Calculated properties

Cr2InS4 (space group I41/amd, no. 141), vanadium dopant on a Cr site, 1/8 substitution; r2SCAN; lattice constant a: 7.349 Å; lattice constant c: 10.35 Å; mean distance from the doped site to its 6 nearest neighbours: 2.491 Å; change in volume per atom: -0.125 %
T′-La2CuO4 (space group I4/mmm); r2SCAN; lattice constant a: 3.991 Å; lattice constant c: 12.62 Å [lab value: a = 3.778, c = 13.093 Å (tetragonal K2NiF4 type)]
KPbBi (space group P63mc, no. 186); r2SCAN; lattice constant a: 4.688 Å; lattice constant c: 12.65 Å; density: 6.282 g/cm³; mean distance to the nearest neighbour: 3.244 Å; shortest distance between two atoms: 3.086 Å
Sr4HfO6 (space group R-3c, no. 167); r2SCAN; lattice constant a: 9.924 Å; lattice constant c: 12.12 Å
W4CoCuAl10 (space group Pmmm, no. 47), Ge_Al defect (next to 6 Al, 1 Co, 1 Cu and 4 W), doped with 5% germanium; PBEsol; lattice constant a: 3.744 Å; lattice constant b: 7.499 Å; lattice constant c: 8.177 Å; mean distance from the doped site to its 12 nearest neighbours: 2.750 Å; change in volume per atom: -0.048 %
ErNiC2 (space group Amm2, no. 38); PBEsol; lattice constant a: 3.510 Å; lattice constant b: 4.478 Å; lattice constant c: 5.943 Å; density: 8.887 g/cm³; mean distance to the nearest neighbour: 1.812 Å; shortest distance between two atoms: 1.363 Å [lab value: a = 3.516, b = 4.492, c = 6.014 Å (polycrystal, 295 K, powder XRD, on the paper's own axes)]
MoAl5 (space group R-3c), Bi replacing Al (next to 10 Al and 2 Mo), dopant: Bi, 10%; r2SCAN; lattice constant a: 5.025 Å; lattice constant c: 26.84 Å; mean distance from the doped site to its 12 nearest neighbours: 2.913 Å; change in volume per atom: 8.028 %
anticotunnite Li2O, Au_Li defect (4-fold site), 1/32 substitution; HSE06; lattice constant a: 5.110 Å; lattice constant b: 3.198 Å; lattice constant c: 6.001 Å; change in volume per atom: 8.315 %
chalcopyrite AgGaSe2 (space group I-42d, no. 122), Al_Ga defect, 1/8 substitution; r2SCAN; lattice constant a: 6.017 Å; lattice constant c: 10.98 Å; mean distance from the doped site to its 4 nearest neighbours: 2.400 Å; change in volume per atom: -0.141 %
SC16 GaAs (space group Pa-3); r2SCAN; lattice constant a: 6.961 Å; density: 5.696 g/cm³; mean distance to the nearest neighbour: 2.415 Å; shortest distance between two atoms: 2.415 Å [lab value: GaAs (cubic, F-43m): density 5.3 g/cm³ (single crystal)]
FeAl5 (space group Pmma, no. 51); r2SCAN; lattice constant a: 8.274 Å; lattice constant b: 3.060 Å; lattice constant c: 6.976 Å; density: 3.586 g/cm³; mean distance to the nearest neighbour: 2.479 Å; shortest distance between two atoms: 2.445 Å
Pb3O4 (space group Pbam), Mg substituting for Pb (site 1 of 2), 1 in 12; r2SCAN; lattice constant a: 6.744 Å; lattice constant b: 9.876 Å; lattice constant c: 3.429 Å; mean distance from the doped site to its 6 nearest neighbours: 2.183 Å; change in volume per atom: -4.289 %